Computed values

Within B3LYP, Sn replacing Ge (Sn_Ge) in triclinic Sr2AlGeAs (P-1) (1 of 6 replaced) is found to have a calculated widest gap near the Fermi level of 1.007 eV and a calculated gap between filled and empty levels of 1.007 eV.
A sheet of ZrS2 was studied in r2SCAN+rVV10, where its calculated widest gap near the Fermi level equals 1.535 eV and its calculated gap between filled and empty levels equals 1.535 eV.
Se replacing As (Se_As) (site 3 of 6) in trigonal GaAl3B2As6 (P3m1) (1 of 24 replaced) was studied in HSE06, where its calculated widest gap near the Fermi level equals 0.735 eV and its calculated gap between filled and empty levels equals 0.000 eV.
Within HSE06, a neutral Ge-on-Si antisite (next to 2 C) in Si4C3Ge (Pmc21) (32-atom cell) is found to have a calculated widest gap near the Fermi level of 1.253 eV and a calculated gap between filled and empty levels of 1.253 eV.
Within RS-DDH, rhombohedral bismuth ferrite (R3c) is found to have a calculated widest gap near the Fermi level of 2.568 eV, a calculated gap between filled and empty levels of 2.568 eV and a largest spin moment on one atom of 4.004 μB. Experiment gives it an ordered moment of 4.11 μB (rhombohedrally distorted perovskite, single crystal, for Fe).
Within HSE06, a neutral H interstitial in ScGa3Al3N7 (Cm) (42-atom cell) is found to have a calculated widest gap near the Fermi level of 3.828 eV and a calculated gap between filled and empty levels of 0.000 eV.
monoclinic lithium hydrogen selenide (Cc) was studied in HSE06, where its calculated widest gap near the Fermi level equals 3.814 eV and its calculated gap between filled and empty levels equals 3.814 eV.
Within HSE06, monoclinic Rb9BaCu2Sb4 (Cm) (near pair) (remark: doubtful: the moment doesn't fit the electron count, so bands are partly filled on this k-mesh) is found to have a calculated widest gap near the Fermi level of 1.258 eV, a calculated gap between filled and empty levels of 0.000 eV, a net spin moment of the cell of 1.5 μB and a largest spin moment on one atom of 0.267 μB.
triclinic KGeTaS5 (P-1) was studied in HSE06, where its calculated widest gap near the Fermi level equals 1.677 eV and its calculated gap between filled and empty levels equals 1.677 eV.
Al replacing Sn (Al_Sn) (next to 2 S and 4 Se) in triclinic Ti2Sn3S4Se6 (P1) (1 of 6 replaced) was studied in HSE06+D3(BJ), where its calculated widest gap near the Fermi level equals 0.794 eV and its calculated gap between filled and empty levels equals 0.000 eV.
monoclinic lanthanum diselenide (P21/c) was studied in r2SCANh, where its calculated widest gap near the Fermi level equals 0.972 eV and its calculated gap between filled and empty levels equals 0.972 eV. In the lab, LaSe2 (P21/c) shows a band gap of 1.06 eV (film, optical transmission).
Within PBEsol, orthorhombic Ga2AlAsSb2 (C222) is found to have a calculated widest gap near the Fermi level of 0.209 eV and a calculated gap between filled and empty levels of 0.209 eV.
Tl replacing Ga (Tl_Ga) (site 1 of 2) in monoclinic InGa3Al2As6 (C2) (1 of 12 replaced) was studied in rev-vdW-DF2, where its calculated widest gap near the Fermi level equals 0.539 eV and its calculated gap between filled and empty levels equals 0.539 eV.
Within BEEF-vdW, Hg replacing Ga (Hg_Ga) (site 1 of 2) in monoclinic gallium(III) sulfide (1 of 16 replaced) is found to have a calculated widest gap near the Fermi level of 1.792 eV and a calculated gap between filled and empty levels of 0.000 eV. Experimentally, undoped Ga2S3 (Cc) has a band gap of 2.8 eV.
Within r2SCAN+rVV10, a neutral Cl-on-Ge antisite in MnGeCl4 (C2/m) (36-atom cell) (remark: doubtful) is found to have a calculated widest gap near the Fermi level of 1.268 eV.
A two-dimensional crystal of In7GaSe8 was studied in HSE06, where its calculated widest gap near the Fermi level equals 2.306 eV and its calculated gap between filled and empty levels equals 2.306 eV.